Computed values

Within PET-OMat-S (machine-learned potential), trigonal In₂Ga₂As₃Bi (space group P3m1) is found to have a formation energy from the elements of -0.1 eV atom⁻¹.
Within PET-OMat-S (machine-learned potential), trigonal InAlN₂ (space group P3m1) (P3m1 atomic arrangement with 12% mixed pairs) is found to have a formation energy from the elements of -0.6 eV atom⁻¹.
Within DFT (PBEsol), KNaMg2As2 (space group P4mm) is found to have a formation energy from the elements of -0.6 eV atom⁻¹.
Within PET-OMat-S (machine-learned potential), hexagonal vanadium nitride (VN) (space group P6₃mc) is found to have a formation energy from the elements of -0.9 eV atom⁻¹. As measured, VN (Fm-3m) has a formation enthalpy of -217.9 kJ/mol, or -1.129 eV/atom (298 K, Kubaschewski thermochemical tables).
Within r2SCAN meta-GGA, orthorhombic Cd₄SSe₃ (space group Pmm2) (remark: doubtful: it includes the strain energy of another functional's geometry) is found to have a formation energy from the elements of -0.5 eV atom⁻¹.
Within DFT (PBE), PbZrTe3 (space group P63/mmc) is found to have a formation energy from the elements of -0.4 eV atom⁻¹.
half-Heusler HfNiSi was studied in DFT (PBEsol), where its formation energy from the elements equals -0.8 eV atom⁻¹.
Within SevenNet-l3i5 (machine-learned potential), tetragonal GeSnO₂ (space group P4mm) (remark: doubtful: it includes the strain energy of another functional's geometry) is found to have a formation energy from the elements of -1.1 eV atom⁻¹.
Within DFT (PBE), WHf2SiO8 (space group P2) is found to have a formation energy from the elements of -2.7 eV atom⁻¹.
Within PET-OMat-S (machine-learned potential), B2 NiSi (space group Pm-3m) is found to have a formation energy from the elements of -0.3 eV atom⁻¹. Measurements on NiSi (Pnma) find a formation enthalpy of -20.6 kcal/mol (298 K).
tetragonal Sn₂GeSiO₈ (space group I4̄) was studied in DFT (PBE), where its formation energy from the elements equals -1.8 eV atom⁻¹.
Within DFT (PBE), InGaPSb (space group Pmm2) is found to have a formation energy from the elements of -0.2 eV atom⁻¹.
monoclinic Y₂Sc₃InSb₆ (space group Cm) was studied in DFT-LDA (remark: doubtful: it includes the strain energy of another functional's geometry), where its formation energy from the elements equals -0.8 eV atom⁻¹.
Within DFT (PBE), trigonal Mg₃Hg₂ZnSe₆ (space group P3m1) is found to have a formation energy from the elements of -0.8 eV atom⁻¹.
monoclinic Nb₂AsP (space group Cc) was studied in r2SCAN+rVV10 (remark: doubtful: it includes the strain energy of another functional's geometry), where its formation energy from the elements equals -0.9 eV atom⁻¹.
tetragonal Y₃AlN₄ (space group I4/mmm) (Immm atomic arrangement with 50% mixed pairs) was studied in WC (remark: doubtful: it includes the strain energy of another functional's geometry), where its formation energy from the elements equals -1.7 eV atom⁻¹.